According to r²SCAN+rVV10, K2PdF4 in P4/mmm has a cell volume per atom of 17.6 Å^3/atom.

According to DFT-r2SCAN, Ba2LuRuO6 in Fm-3m has a cell volume per atom of 14.2 Å^3/atom. As measured, it has a volume of 14.15 Å³/atom (diffraction).